Simulation summary

Calculations on cubic TiN [Fm-3m] (constrained to the ScN lattice) with rSCAN yield an electronic density of states near the Fermi level (within about 0.2 eV) of 0.529 states/eV per atom, an average band velocity magnitude at E_F of 5.932 10⁵ m/s and a highest spin moment of any atom of 0.000 μB. Calculations on orthorhombic Ba2AuSbS4 [Pmmm] (under an applied pressure of 1 GPa) with r²SCAN+D3(BJ) (remark: doubtful) yield an electronic density of states near the Fermi level (within about 0.2 eV) of 0.274 states/eV per atom. Calculations on cubic NaNdZr2O6 [Fm-3m] with WC yield an electronic density of states near the Fermi level (within about 0.2 eV) of 1.770 states/eV per atom, an electron spin polarization in an energy window around E_F of 99.40 % and a highest spin moment of any atom of 3.156 μB. With DFT-LDA, we obtain for rhombohedral PbSi3C2Ge2 [R3m] an electronic density of states near the Fermi level (within about 0.2 eV) of 0.207 states/eV per atom. Calculations on monoclinic PtNiGe [Pm] with WC yield an electronic density of states near the Fermi level (within about 0.2 eV) of 0.276 states/eV per atom. Calculations on tetragonal Cr2Fe2C [P4/mmm] (+2% axial strain along [001] at fixed cross-section) with DFT (PBE) (remark: doubtful: the average over energy may be far from the value at the Fermi level itself, and can even change the other way) yield an electronic density of states near the Fermi level (within about 0.2 eV) of 0.912 states/eV per atom. With DFT (PBEsol), we obtain for orthorhombic InSe [Pnma] an electronic density of states near the Fermi level (within about 0.2 eV) of 0.263 states/eV per atom and a relative energy vs. the Pnnm polymorph of 101.6 meV/atom. Calculations on trigonal GaVC2 [P3m1] with DFT (PBEsol) yield an electronic density of states near the Fermi level (within about 0.2 eV) of 0.284 states/eV per atom. With DFT-LDA, we obtain for beta-Ti an electronic density of states near the Fermi level (within about 0.2 eV) of 1.999 states/eV per atom and an average band velocity magnitude at E_F of 3.278 10⁵ m/s. Calculations on trigonal AuPdSn2 [P-3m1] with vdW-DF-cx yield an electronic density of states near the Fermi level (within about 0.2 eV) of 0.355 states/eV per atom and an average band velocity magnitude at E_F of 9.816 10⁵ m/s. With DFT (PBEsol), we obtain for gamma′-Co4N (uniaxial strain ε = +2.4% along [111]) an electronic density of states near the Fermi level (within about 0.2 eV) of 1.346 states/eV per atom, an electron spin polarization in an energy window around E_F of -78.41 %, a highest spin moment of any atom of 1.903 μB, a strain-induced change in total energy of 4.005 meV/atom and a tension-positive uniaxial stress of 5.376 GPa. In experiments on Co4N (Pm-3m), the ordered moment is 1.75 μB (film, for Co, 17 K, polarised neutron reflectivity at 0.5 T). With DFT (r2SCAN), we obtain for tetragonal TaTiWC3 [I4mm] an electronic density of states near the Fermi level (within about 0.2 eV) of 0.304 states/eV per atom. Calculations on cubic AgCu2Ga [F-43m] with DFT (PBEsol) yield an electronic density of states near the Fermi level (within about 0.2 eV) of 0.268 states/eV per atom, an average band velocity magnitude at E_F of 12.07 10⁵ m/s, a stiffness matrix element C11 of 131.4 GPa, a stiffness matrix element C12 of 136.6 GPa and a stiffness matrix element C44 of 65.87 GPa. With DFT (PBEsol), we obtain for tetragonal ZrHfSe4 [P4/mmm] (remark: doubtful) an electronic density of states near the Fermi level (within about 0.2 eV) of 0.349 states/eV per atom. Calculations on NbW [Cmm2] with PW91 yield an electronic density of states near the Fermi level (within about 0.2 eV) of 0.635 states/eV per atom. With DFT (PBE), we obtain for LaPbAlNbO6 [F-43m] (at 10 GPa) an electronic density of states near the Fermi level (within about 0.2 eV) of 0.509 states/eV per atom. With DFT (PBE), we obtain for tetragonal AgGaHf2O6 [P4/mmm] (constrained to the AgGaTi2O6 lattice) an electronic density of states near the Fermi level (within about 0.2 eV) of 0.332 states/eV per atom. With DFT (r2SCAN), we obtain for cubic HfAu [Pm-3m] (constrained to the HfCu lattice) an electronic density of states near the Fermi level (within about 0.2 eV) of 0.980 states/eV per atom and an average band velocity magnitude at E_F of 4.961 10⁵ m/s. Calculations on rhombohedral AlCu [R-3m] with DFT-LDA yield an electronic density of states near the Fermi level (within about 0.2 eV) of 0.318 states/eV per atom. With DFT-LDA, we obtain for rhombohedral Zr5Al2C3 [R-3m] (+1% biaxial (0001) strain at constant perpendicular cell length) an electronic density of states near the Fermi level (within about 0.2 eV) of 0.283 states/eV per atom. Calculations on hexagonal PbGe [P63mc] with DFT (PBEsol) yield an electronic density of states near the Fermi level (within about 0.2 eV) of 0.162 states/eV per atom and an average band velocity magnitude at E_F of 4.181 10⁵ m/s. Calculations on NiAs-type MoN (uniaxial strain ε = -2% along [1-100]) with RPBE (remark: doubtful: the k-mesh, or the interpolation on it, may be too coarse) yield an electronic density of states near the Fermi level (within about 0.2 eV) of 0.480 states/eV per atom and an average band velocity magnitude at E_F of 6.829 10⁵ m/s. Calculations on cubic NbWCo4 [F-43m] (uniaxial strain ε = -1.5% along [110]) with DFT (PBEsol) yield an electronic density of states near the Fermi level (within about 0.2 eV) of 1.669 states/eV per atom, an electron spin polarization in an energy window around E_F of -5.93 %, a highest spin moment of any atom of 0.167 μB, a strain-induced change in total energy of 3.028 meV/atom and a tension-positive uniaxial stress of -5.463 GPa. Calculations on monoclinic WMoSi4 [C2/m] with BLYP yield an electronic density of states near the Fermi level (within about 0.2 eV) of 0.091 states/eV per atom.